Calculated properties

DFT (r2SCAN) predicts that MgNbRh2 (Fm-3m, No. 225) (remark: doubtful) has a C44 of 78.56 GPa. PET-OMat-S (machine-learned potential) gives Mn2FeAl3 (P4/mmm, No. 123) a C44 of 128.3 GPa, a Poisson's ratio (Voigt–Reuss–Hill average) of 0.283, a polycrystalline longitudinal elastic wave velocity vl of 6.122 km/s, a transverse wave speed cT in a polycrystalline solid of 3.365 km/s and a Debye characteristic temperature from elastic data of 480.9 K. PET-OMat-S (machine-learned potential) predicts that MgCd2HgS4 (P3m1) has a C44 of 16.07 GPa, a Poisson's ratio (Voigt–Reuss–Hill average) of 0.350, a polycrystalline longitudinal elastic wave velocity vl of 4.024 km/s, a transverse wave speed cT in a polycrystalline solid of 1.933 km/s and a Debye characteristic temperature from elastic data of 219.6 K. DFT (r2SCAN) gives LiTaOsSn (F-43m, No. 216) a C44 of 112.8 GPa, a Poisson's ratio (Voigt–Reuss–Hill average) of 0.298, a polycrystalline longitudinal elastic wave velocity vl of 4.814 km/s, a transverse wave speed cT in a polycrystalline solid of 2.583 km/s and a Debye characteristic temperature from elastic data of 342.3 K. DFT (r2SCAN) predicts that Ba2NiAl (R3m) has a C44 of 1.58 GPa. MACE-MPA-0 (machine-learned potential) predicts that Sc4IrCoFe2 (R-3m, No. 166) has a C44 of 57.47 GPa, a Poisson's ratio (Voigt–Reuss–Hill average) of 0.320, a polycrystalline longitudinal elastic wave velocity vl of 5.239 km/s, a transverse wave speed cT in a polycrystalline solid of 2.696 km/s and a Debye characteristic temperature from elastic data of 357.7 K. When Ti2V2C3N (alloy, Fm-3m) is measured, the Poisson's ratio is 0.2 (sound velocity). MACE-MPA-0 (machine-learned potential) predicts that Ti2V2C3N (R-3m) has a C44 of 215.6 GPa, a Poisson's ratio (Voigt–Reuss–Hill average) of 0.243, a polycrystalline longitudinal elastic wave velocity vl of 10.09 km/s, a transverse wave speed cT in a polycrystalline solid of 5.875 km/s and a Debye characteristic temperature from elastic data of 918.4 K. PET-MAD-S 1.6+D3(BJ) (machine-learned potential) gives ordered Ge1.5Si1.5N4 (R3, No. 146) a C44 of 116.5 GPa, a Poisson's ratio (Voigt–Reuss–Hill average) of 0.271, a Vickers hardness (empirical model) of 20.15 GPa, a polycrystalline longitudinal elastic wave velocity vl of 9.428 km/s, a transverse wave speed cT in a polycrystalline solid of 5.283 km/s and a Debye characteristic temperature from elastic data of 805.2 K. DFT (r2SCAN) gives Pd6AuAg (P4/mmm, No. 123) a C44 of 72.51 GPa, a Poisson's ratio (Voigt–Reuss–Hill average) of 0.364, a polycrystalline longitudinal elastic wave velocity vl of 4.330 km/s, a transverse wave speed cT in a polycrystalline solid of 2.000 km/s and a Debye characteristic temperature from elastic data of 269.2 K. MACE-MPA-0 (machine-learned potential) gives AuSnBi (P3m1, No. 156) a C44 of 9.37 GPa, a Poisson's ratio (Voigt–Reuss–Hill average) of 0.408, a polycrystalline longitudinal elastic wave velocity vl of 1.888 km/s, a transverse wave speed cT in a polycrystalline solid of 0.744 km/s and a Debye characteristic temperature from elastic data of 83.24 K. DFT (LDA) gives CoAl2 (Fm-3m) a C44 of 51.56 GPa, a Poisson's ratio (Voigt–Reuss–Hill average) of 0.317, a polycrystalline longitudinal elastic wave velocity vl of 6.891 km/s, a transverse wave speed cT in a polycrystalline solid of 3.566 km/s and a Debye characteristic temperature from elastic data of 489.4 K. PET-OMAD-S (machine-learned potential) predicts that Ba4N2HCl (R-3m, No. 166) has a C44 of 22.93 GPa, a Poisson's ratio (Voigt–Reuss–Hill average) of 0.253, a polycrystalline longitudinal elastic wave velocity vl of 3.477 km/s, a transverse wave speed cT in a polycrystalline solid of 2.000 km/s and a Debye characteristic temperature from elastic data of 226.0 K. PET-OMAD-S (machine-learned potential) predicts that B5AlP5As (P3m1, No. 156) has a C44 of 77.77 GPa, a Poisson's ratio (Voigt–Reuss–Hill average) of 0.217, a Vickers hardness (empirical model) of 14.14 GPa, a polycrystalline longitudinal elastic wave velocity vl of 8.889 km/s, a transverse wave speed cT in a polycrystalline solid of 5.343 km/s and a Debye characteristic temperature from elastic data of 746.1 K. PET-OMat-S (machine-learned potential) gives Ta2Si5C7 (R3m, No. 160) a C44 of 59.23 GPa, a Poisson's ratio (Voigt–Reuss–Hill average) of 0.280, a polycrystalline longitudinal elastic wave velocity vl of 7.403 km/s, a transverse wave speed cT in a polycrystalline solid of 4.093 km/s and a Debye characteristic temperature from elastic data of 600.2 K. DFT (PBEsol) predicts that MgSiCo2 (Fm-3m, No. 225) has a C44 of 112.3 GPa, a Poisson's ratio (Voigt–Reuss–Hill average) of 0.276, a polycrystalline longitudinal elastic wave velocity vl of 7.058 km/s, a transverse wave speed cT in a polycrystalline solid of 3.927 km/s and a Debye characteristic temperature from elastic data of 581.8 K. GAM predicts that Ga2AlAs2Sb (P3m1, No. 156) has a C44 of 28.37 GPa, a Poisson's ratio (Voigt–Reuss–Hill average) of 0.218, a Vickers hardness (empirical model) of 5.017 GPa, a polycrystalline longitudinal elastic wave velocity vl of 4.514 km/s, a transverse wave speed cT in a polycrystalline solid of 2.711 km/s and a Debye characteristic temperature from elastic data of 298.2 K. SevenNet-l3i5 (machine-learned potential) predicts that K2TeO2F4 (I4/m) has a C44 of 8.01 GPa, a Poisson's ratio (Voigt–Reuss–Hill average) of 0.262, a polycrystalline longitudinal elastic wave velocity vl of 2.655 km/s, a transverse wave speed cT in a polycrystalline solid of 1.509 km/s and a Debye characteristic temperature from elastic data of 188.7 K. MACE-MPA-0 (machine-learned potential) gives Ga3B2SbN3As3 (P31m, No. 157) a C44 of 23.09 GPa, a Poisson's ratio (Voigt–Reuss–Hill average) of 0.312, a polycrystalline longitudinal elastic wave velocity vl of 4.489 km/s, a transverse wave speed cT in a polycrystalline solid of 2.344 km/s and a Debye characteristic temperature from elastic data of 314.0 K. MACE-MPA-0 (machine-learned potential) gives Hf6Zn7 (R-3m, No. 166) a C44 of 50.42 GPa, a Poisson's ratio (Voigt–Reuss–Hill average) of 0.296, a polycrystalline longitudinal elastic wave velocity vl of 3.940 km/s, a transverse wave speed cT in a polycrystalline solid of 2.123 km/s and a Debye characteristic temperature from elastic data of 271.3 K. PET-MAD-S 1.6+D3(BJ) (machine-learned potential) predicts that Ag2ZrCl6 (R-3, No. 148) has a C44 of 6.99 GPa, a Poisson's ratio (Voigt–Reuss–Hill average) of 0.351, a polycrystalline longitudinal elastic wave velocity vl of 2.783 km/s, a transverse wave speed cT in a polycrystalline solid of 1.333 km/s and a Debye characteristic temperature from elastic data of 153.8 K. hybrid DFT (HSE06) gives K2MnBr4 (I4/mmm, No. 139) (remark: not the ground state) a C44 of 5.86 GPa, a largest local magnetic moment (spin contribution) of 4.668 μB, a Poisson's ratio (Voigt–Reuss–Hill average) of 0.308, a polycrystalline longitudinal elastic wave velocity vl of 3.029 km/s, a transverse wave speed cT in a polycrystalline solid of 1.594 km/s and a Debye characteristic temperature from elastic data of 164.2 K. MACE-MPA-0 (machine-learned potential) predicts that PtNi2Si (I-4m2) has a C44 of 68.32 GPa and a Poisson's ratio (Voigt–Reuss–Hill average) of 0.412. PET-OMat-S (machine-learned potential) predicts that Ti2IrGa3 (R-3m, No. 166) has a C44 of 93.33 GPa, a Poisson's ratio (Voigt–Reuss–Hill average) of 0.272, a polycrystalline longitudinal elastic wave velocity vl of 5.358 km/s, a transverse wave speed cT in a polycrystalline solid of 3.000 km/s and a Debye characteristic temperature from elastic data of 398.2 K. PET-OMat-S (machine-learned potential) predicts that W2MnPtNi2 (P4mm) (remark: not the ground state) has a C44 of 110.3 GPa, a Poisson's ratio (Voigt–Reuss–Hill average) of 0.111, a polycrystalline longitudinal elastic wave velocity vl of 3.235 km/s, a transverse wave speed cT in a polycrystalline solid of 2.141 km/s and a Debye characteristic temperature from elastic data of 292.7 K. vdW-DF3-opt1 gives Sc2RuCu (Fm-3m, No. 225) a C44 of 59.95 GPa, a Poisson's ratio (Voigt–Reuss–Hill average) of 0.332, a polycrystalline longitudinal elastic wave velocity vl of 5.462 km/s, a transverse wave speed cT in a polycrystalline solid of 2.742 km/s and a Debye characteristic temperature from elastic data of 362.3 K. GFN1-xTB (tight binding) predicts that TaPd7 (I4/mmm, No. 139) has a C44 of 64.42 GPa, a Poisson's ratio (Voigt–Reuss–Hill average) of 0.353, a polycrystalline longitudinal elastic wave velocity vl of 4.331 km/s, a transverse wave speed cT in a polycrystalline solid of 2.063 km/s and a Debye characteristic temperature from elastic data of 279.1 K. PET-OMat-S (machine-learned potential) predicts that Y3Ru2In (P4/mmm) has a C44 of 35.43 GPa, a Poisson's ratio (Voigt–Reuss–Hill average) of 0.299, a polycrystalline longitudinal elastic wave velocity vl of 4.291 km/s, a transverse wave speed cT in a polycrystalline solid of 2.297 km/s and a Debye characteristic temperature from elastic data of 271.8 K. PET-OMat-S (machine-learned potential) gives MgAuZn2Ge (I4mm, No. 107) a C44 of 11.81 GPa, a Poisson's ratio (Voigt–Reuss–Hill average) of 0.382, a polycrystalline longitudinal elastic wave velocity vl of 3.456 km/s, a transverse wave speed cT in a polycrystalline solid of 1.508 km/s and a Debye characteristic temperature from elastic data of 192.3 K. MACE-MPA-0 (machine-learned potential) predicts that Sn5Si10C (P3m1, No. 156) has a C44 of 26.15 GPa, a Poisson's ratio (Voigt–Reuss–Hill average) of 0.310, a Vickers hardness (empirical model) of 4.171 GPa, a polycrystalline longitudinal elastic wave velocity vl of 5.043 km/s, a transverse wave speed cT in a polycrystalline solid of 2.644 km/s and a Debye characteristic temperature from elastic data of 308.3 K. MACE-MPA-0 (machine-learned potential) predicts that KYIn2Cl6 (R3) has a C44 of 4.61 GPa, a Poisson's ratio (Voigt–Reuss–Hill average) of 0.377, a polycrystalline longitudinal elastic wave velocity vl of 2.440 km/s, a transverse wave speed cT in a polycrystalline solid of 1.084 km/s and a Debye characteristic temperature from elastic data of 111.1 K. PET-MAD-S 1.6+D3(BJ) (machine-learned potential) gives ordered AgAl0.5Ga0.5S2 (I-4, No. 82) a C44 of 24.76 GPa, a Poisson's ratio (Voigt–Reuss–Hill average) of 0.365, a polycrystalline longitudinal elastic wave velocity vl of 4.582 km/s, a transverse wave speed cT in a polycrystalline solid of 2.114 km/s and a Debye characteristic temperature from elastic data of 257.0 K. MACE-MPA-0 (machine-learned potential) gives LaTiAl2O6 (P-3m1) a C44 of 117.4 GPa, a Poisson's ratio (Voigt–Reuss–Hill average) of 0.338, a polycrystalline longitudinal elastic wave velocity vl of 6.890 km/s, a transverse wave speed cT in a polycrystalline solid of 3.410 km/s and a Debye characteristic temperature from elastic data of 502.4 K.